Q: What does DFT-HSE06 give for Co2(HPO2S)(HPO3)·2H2O in Pca2_1?
A: The computed E_g (direct) is 4.53 eV.

Q: What does DFT-HSE06 give for Ir2S7 in P2_1/m?
A: The computed E_g (direct) is 1.99 eV.

Q: What does r2SCANh give for Ag2CuSbS4 in I-42m?
A: The computed E_g (direct) is 0.74 eV, the computed band gap including spin-orbit coupling is 0.72 eV, the mass per unit volume is 4.91 g cm⁻³ and the decomposition energy ΔE_d (compound minus competing phases) is 24 meV atom⁻¹.

Task: estimate the DFT-HSE06 result for ordered BeGeSb0.5P1.5 in C2.
Answer: computed E_g (direct) 1.42 eV and computed band gap including spin-orbit coupling 1.00 eV

Q: What does r2SCAN+rVV10 give for ZnBa2Ge2O7 in P-42_1m?
A: The computed E_g (direct) is 3.91 eV.

Task: estimate the DFT-HSE06 result for Rh7WSe36Cl24 in P1.
Answer: computed E_g (direct) 1.77 eV

Q: What does DFT-HSE06 give for Tl2Te5 in C2/m?
A: The computed E_g (direct) is 0.45 eV and the computed band gap including spin-orbit coupling is 0.00 eV.

Q: What does DFT-HSE06 give for SnIn2CdO6 in R3?
A: The computed E_g (direct) is 2.62 eV.

Measurements on Ga2O3 (R-3c) find a smallest direct gap of 5.32 eV (corundum).
Q: What does r2SCAN+U give for corundum-type gallium sesquioxide?
A: The computed E_g (direct) is 3.81 eV.

Q: What does DFT-HSE06 give for monticellite (calcium magnesium orthosilicate)?
A: The computed E_g (direct) is 6.53 eV.

Task: estimate the DFT-HSE06 result for K3AsS3 in P213.
Answer: computed E_g (direct) 3.59 eV and computed band gap including spin-orbit coupling 3.55 eV

Q: What does DFT-HSE06 give for Al4CdO7 in C2/c?
A: The computed E_g (direct) is 4.92 eV, the computed band gap including spin-orbit coupling is 4.92 eV, the mass per unit volume is 3.78 g cm⁻³ and the decomposition energy ΔE_d (compound minus competing phases) is -3 meV atom⁻¹.

Q: What does r2SCAN+rVV10 give for N2S3O5 in P2_1/c?
A: The computed E_g (direct) is 3.02 eV.

Experimentally, Ba2InO3F (P4/nmm) has a band gap of 4.28 eV (powder, diffuse reflectance).
Q: What does DFT-HSE06 give for Ba2InO3F in P4/nmm?
A: The computed E_g (direct) is 4.54 eV and the computed band gap including spin-orbit coupling is 3.71 eV.

Task: estimate the HSE06+D3 result for CdSb4Te7 in P-3m1.
Answer: computed E_g (direct) 0.30 eV, computed band gap including spin-orbit coupling 0.06 eV, mass per unit volume 6.94 g cm⁻³ and decomposition energy ΔE_d (compound minus competing phases) 9 meV atom⁻¹

Task: estimate the DFT-r2SCAN result for Cu2BaO2 in I4_1/amd.
Answer: computed E_g (direct) 1.58 eV

Task: estimate the DFT-HSE06 result for SO3 (sulfur(VI) oxide) in P2_1/c.
Answer: computed E_g (direct) 7.59 eV

Q: What does DFT-HSE06 give for Cd4CaO5 in P-6m2?
A: The computed E_g (direct) is 1.71 eV.

Q: What does DFT-HSE06 give for Ruddlesden–Popper Ti3Sr4O10?
A: The computed E_g (direct) is 3.71 eV.

Q: What does DFT-HSE06 give for ordered K0.5Li0.5BiS2 in Cmcm?
A: The computed E_g (direct) is 1.47 eV.

Task: estimate the DFT-HSE06 result for AlGaSrSe4 in P4/nbm.
Answer: computed E_g (direct) 3.08 eV and computed band gap including spin-orbit coupling 2.68 eV

Q: What does DFT-HSE06 give for CaKAsO4 in R-3?
A: The computed E_g (direct) is 5.88 eV.

Q: What does DFT-HSE06 give for TiPb2O4 in Pnma?
A: The computed E_g (direct) is 3.96 eV and the computed band gap including spin-orbit coupling is 3.25 eV.

Q: What does r2SCAN+U give for ErCrF6 in P312 (remark: 4f levels left out)?
A: The computed E_g (direct) is 4.14 eV.

Task: estimate the DFT-HSE06 result for Ga4In2O9 in P-3c1.
Answer: computed E_g (direct) 3.78 eV and computed band gap including spin-orbit coupling 3.71 eV

Q: What does r2SCAN+rVV10 give for stannite Ag2CdGeSe4 in I-42m?
A: The computed E_g (direct) is 0.28 eV.

In experiments on Ga0.2Al0.8Sb (alloy, F-43m), the band gap is 1.49 eV (300 K, cast ingot, p-type 8.6e17 to 2.8e18 cm-3, optical).
Q: What does DFT-HSE06 give for ordered Ga0.2Al0.8Sb in Imm2?
A: The computed E_g (direct) is 1.85 eV.

Task: estimate the DFT-HSE06 result for BeHg2Te3 in Cc.
Answer: computed E_g (direct) 1.10 eV and computed band gap including spin-orbit coupling 0.82 eV

Q: What does DFT-HSE06 give for Sr6Ru3O14 in P3?
A: The computed E_g (direct) is 1.21 eV.

Q: What does r2SCAN+U give for NbNiLiO4 in P4_322?
A: The computed E_g (direct) is 3.58 eV.

Task: estimate the DFT-HSE06 result for ULa6O12 in R-3.
Answer: computed E_g (direct) 3.76 eV

Q: What does DFT-HSE06 give for GaTaO4 in C2/m?
A: The computed E_g (direct) is 6.15 eV, the mass per unit volume is 7.01 g cm⁻³ and the decomposition energy ΔE_d (compound minus competing phases) is -12 meV atom⁻¹.